Ba2ScBiO6 in R-3, on the lattice of Pb2ScBiO6; HSE; calculated smallest direct gap 3.990 eV
TaTi3C2Ge2 in Pmm2; PET-OMat-S (machine-learned potential) (remark: without LO-TO splitting); highest zone-center phonon 696 cm-1
MgAu2Ga in P63/mmc; LDA (VWN); density of states within about 0.2 eV of the Fermi level 0.223 states/eV per atom
CsGeBiI6 in P-31c; GGA-PBEsol; bulk modulus 9 GPa
TiMo3Se5Te3 in Cm, +2.25% biaxial strain in the (100) plane, other dimensions held; DFT-LDA; density of states within about 0.4 eV of the Fermi level 0.423 states/eV per atom
Ir-Ni compound Ir2Ni in P-3m1, +1.5% biaxial strain in the (11-20) plane; N12; density of states within about 0.2 eV of the Fermi level 1.353 states/eV per atom; mean Fermi velocity 3.776 10⁵ m/s; energy relative to the unstrained cell 10.64 meV/atom; mean in-plane stress, positive in tension 8.677 GPa
ordered Sr0.5Ca0.5Te2 in P4/nbm, +1.6% uniaxial strain along [110], other dimensions held; HSE; calculated smallest direct gap 1.733 eV; energy relative to the unstrained cell 2.436 meV/atom; uniaxial stress, positive in tension 1.494 GPa
Ta-Mo-Pd compound Ta2MoPd9 in P4/mmm; EAM (force field); volume 15.6 Å³/atom
molybdenum copper selenide MoCu3Se4 in P-43m; LAK; calculated band gap 0.00 eV
Bi2AsS in R-3m; GGA-PBEsol; volume 25.4 Å³/atom
Ni-Au-Sn compound NiAuSn8 in C222, -2% biaxial strain in the (001) plane; r²SCAN; longest distance from Sn to its first shell of neighbours 3.286 Å; strain normal to the (001) plane 1.067 %
CO2 in Pbcn, at 2 GPa; SevenNet-0+D3(BJ) (machine-learned potential) (remark: without LO-TO splitting); highest zone-center phonon 2368 cm-1 [expt.: CO2 (alpha-CO2 (cubic), Pa-3): highest zone-centre phonon 2344 cm⁻¹ (film, 65 K, infrared transmission spectroscopy)]
AsSbSeTe2 in R3m; rVV10; volume 29.8 Å³/atom
Ti-Zn-Ga compound Ti2ZnGa in P4/mmm, +2.4% biaxial strain in the (001) plane; PBEsol+DMFT; largest lasting moment of a d shell in the paramagnet 0.340 μB; largest instantaneous moment of a d shell 1.696 μB; mass enhancement of the quasiparticles 1.371
zinc selenide ZnSe in P6_3mc, started as P63mc (form 1); TASK; calculated smallest direct gap 2.888 eV [expt.: ZnSe (F-43m): band gap 2.69 eV (direct)]
ordered Ti0.5Zr0.5SSe in P-3m1; vdW-DF-cx (remark: doubtful: the gap is so narrow that the bands may be crossed or inverted); calculated smallest direct gap 0.269 eV
LiNbO2 in P63/mmc, -2.4% uniaxial strain along [11-20]; SevenNet-0 (machine-learned potential); energy relative to the unstrained cell 3.235 meV/atom; uniaxial stress, positive in tension -4.399 GPa
ordered PbSnSe0.5S1.5 in Cmmm, +1% uniaxial strain along [001], other dimensions held; optB88-vdW; calculated band gap 0.00 eV
2H-ZnS, started as wurtzite; Stillinger-Weber (force field); volume 19.7 Å³/atom [expt.: volume 19.81 Å³/atom (diffraction)]
CdPb3SSe3 in P4mm, +1% biaxial strain in the (001) plane; r²SCAN; energy relative to the unstrained cell 2.033 meV/atom; mean in-plane stress, positive in tension 1.269 GPa
ordered ZnS0.25Se0.5Te0.25 in C222; r²SCAN; electron effective mass 0.14 m_e
Rb3KCu2As2 in Pm; GGA-PBEsol; formation energy -0.29 eV/atom
Hg6S4SeTe in P3m1, -1% uniaxial strain along [11-20]; GGA-PBEsol; energy relative to the unstrained cell 0.274 meV/atom; uniaxial stress, positive in tension -0.353 GPa
Cd2Hg4S3Se3 in Cm, -2.4% biaxial strain in the (100) plane, other dimensions held; Stillinger-Weber (force field); energy relative to the unstrained cell 12.89 meV/atom; mean in-plane stress, positive in tension -3.388 GPa